Simulation summary

formula & symmetry & system & experiment & theory & bulk modulus [GPa] \\
\hline
Sn$_2$SbTe$_2$ & No. 31 & - & - & r²SCAN+rVV10 & 36 \\
BiAsO$_2$S & No. 14 & - & - & r²SCAN+D4 & 37 \\
BeGa$_2$GeN$_4$ & No. 7 & - & - & r²SCAN & 202 \\
Tl3IO6 & R3 & - & - & r²SCAN & 30 \\
YNb$_3$O$_6$ & No. 8 & - & - & r²SCAN & 123 \\
YGaAl & No. 187 & - & - & r²SCAN & 75 \\
MgGa$_2$GeSb$_4$ & No. 121 & - & - & r²SCAN+rVV10 & 51 \\
KBaAs & No. 216 & - & - & r²SCAN+rVV10 & 25 \\
InTi5N4 & P63/mmc & - & - & r²SCAN & 213 \\
CoBeB & No. 189 & - & - & r²SCAN & 237 \\
ZrCu6Ga6 & Immm & - & - & r²SCAN & 131 \\
Zn2Sc2O5 & R3m & - & - & r²SCAN & 161 \\
Pt$_7$AsS$_{13}$ & No. 10 & - & - & r²SCAN & 48 \\
Li3GeSb3Te7 & R3m & - & - & r²SCAN & 34 \\
Mg$_3$CdSb$_8$ & No. 1 & - & - & r²SCAN+rVV10 & 37 \\
TiPd5Hg2 & P4/mmm & - & - & GGA-PBEsol & 172 \\
RaSiO$_3$ & No. 2 & - & - & r²SCAN & 69 \\
Ni$_2$HgIn & No. 225 & - & - & GGA-PBEsol & 146 \\
ZrNb$_2$C$_3$ & No. 12 & - & - & r²SCAN & 284 \\
YIn11N12 & P3m1 & - & - & r²SCAN+rVV10 & 142 \\
CsIn$_5$(TeO$_3$)$_4$I$_4$Br$_4$ & No. 1 & - & - & r²SCAN & 15 \\
Ta$_3$Os & No. 123 & - & - & GGA-PBEsol & 259 \\
La5Bi3Al8O24 & R3 & - & - & r²SCAN & 183 \\
CaAuSi$_3$ & No. 107 & - & - & r²SCAN & 95 \\
IrPtP$_4$ & No. 14 & - & - & r²SCAN & 196 \\
CaTiSiF$_2$ & No. 156 & - & - & r²SCAN & 81 \\
Cu$_2$MgO$_4$ & No. 141 & spin polarization neglected & - & r²SCAN+U & 84 \\
rock-salt stannous selenide & - & - & SnSe (alpha-SnSe, GeS type, orthorhombic Pnma): bulk modulus 31.1 GPa (synchrotron powder XRD in DAC) & r²SCAN+rVV10 & 56 \\
Hf$_2$Ir$_4$InSn & No. 123 & - & - & GGA-PBEsol & 227 \\
Ba$_4$Ir$_6$O$_{19}$ & No. 197 & - & - & r²SCAN & 122 \\
NiPt$_3$O$_4$ & No. 65 & - & - & r²SCAN+U & 186 \\
CsCuSiS$_4$ & No. 140 & - & - & r²SCAN & 14 \\